r2SCAN run on orthorhombic Cd2AsI (Pna2_1, No. 33) finished: calculated band gap Eg = 1.17 eV
an optimally tuned hybrid with spin-orbit coupling run on ZnGaPS (R3m) finished: calculated band gap Eg = 2.97 eV
DD-RSH-CAM with spin-orbit coupling run on cubic zinc selenide finished: calculated band gap Eg = 2.91 eV; vs measured: band gap 2.7 eV (zincblende, 298 K)
HSE06 run on kyawthuite (bismuth antimonate) finished: calculated band gap Eg = 4.27 eV
HSE06 run on rhombohedral NbSr3NaO6 (R-3c, No. 167) finished: calculated band gap Eg = 4.95 eV
r2SCAN run on anti-CdI2-type silver subfluoride finished: calculated band gap Eg = 0.00 eV; vs measured: band gap 0 eV (hexagonal, a metal, no gap)
HSEsol run on rhombohedral Sn3SrSe4 (R3m, No. 160) finished: calculated band gap Eg = 0.43 eV
r2SCAN run on Ba3RuO6 (P21/c) finished: calculated band gap Eg = 0.14 eV
HSE06 run on monoclinic DyNaO2 (C2/c, No. 15) (remark: 4f levels left out) finished: calculated band gap Eg = 5.78 eV
HSE06 run on monoclinic SnBa2Te3 (C2/c, No. 15) finished: calculated band gap Eg = 2.21 eV
HSE06 run on monoclinic MgCaB2O5 (P2_1/c, No. 14) finished: calculated band gap Eg = 7.30 eV
r2SCAN run on orthorhombic Ca2Li3SbO6 (Fddd, No. 70) finished: calculated band gap Eg = 4.02 eV
HSE06 run on orthorhombic UMg2BaN4 (Fmm2, No. 42) finished: calculated band gap Eg = 2.37 eV
HSE06 run on tetragonal ordered ZnTe0.5S0.5 (I-42d, No. 122) finished: calculated band gap Eg = 2.51 eV; vs measured: ZnTe0.5S0.5 (alloy): band gap 2.36 eV
HSE06 run on chalcopyrite magnesium silicon arsenide (I-42d, No. 122) finished: calculated band gap Eg = 1.76 eV; vs measured: band gap 1.83 eV
r2SCAN run on cubic Co4CuS8 (F-43m, No. 216) finished: calculated band gap Eg = 0.00 eV
HSE06 run on monoclinic ordered Sc0.125Al0.875N (Cm, No. 8) finished: calculated band gap Eg = 5.38 eV
HSE06 run on monoclinic lithium metagermanate (C2/c, No. 15) finished: calculated band gap Eg = 6.54 eV; vs measured: Li2GeO3 (phase not stated): optical gap 6.0 eV (approximate value, photoluminescence)
HSE06 run on rhombohedral WTl6O12 (R-3, No. 148) finished: calculated band gap Eg = 1.36 eV
HSE06 run on monoclinic zinc pyroarsenate (C2/c, No. 15) finished: calculated band gap Eg = 4.18 eV
r2SCAN run on orthorhombic Fe4DySi2 (Pnnm, No. 58) (remark: 4f levels left out) finished: calculated band gap Eg = 0.00 eV
HSE06 run on RaIn2P2 (P63/mmc) finished: calculated band gap Eg = 0.52 eV
r2SCAN run on trigonal Nb2DyK3O8 (P-3m1, No. 164) (remark: 4f levels left out) finished: calculated band gap Eg = 4.88 eV
DD-RSH-CAM with spin-orbit coupling run on Mg2HgTe3 (Imm2) finished: calculated band gap Eg = 2.20 eV
HSE06 run on alpha-Ga4GeO8 (C2/m, No. 12) finished: calculated band gap Eg = 4.19 eV
r2SCAN+rVV10 run on rhombohedral BiY5P4 (R-3m, No. 166) finished: calculated band gap Eg = 0.00 eV
HSE06 run on monoclinic GeSi2O6 (C2/c, No. 15) finished: calculated band gap Eg = 6.68 eV
TASK run on Ag2WS4 (I-42m) finished: calculated band gap Eg = 1.68 eV
HSE06 run on triclinic CsSbAsS4 (P-1, No. 2) finished: calculated band gap Eg = 2.41 eV
HSE06+D3 run on brookite titanium dioxide finished: calculated band gap Eg = 3.90 eV; vs measured: band gap 3.0 eV (brookite)
HSE06 run on Y2TeSe2 (Immm) finished: calculated band gap Eg = 2.08 eV
r2SCAN run on hexagonal MoScSi (P-62m, No. 189) finished: calculated band gap Eg = 0.00 eV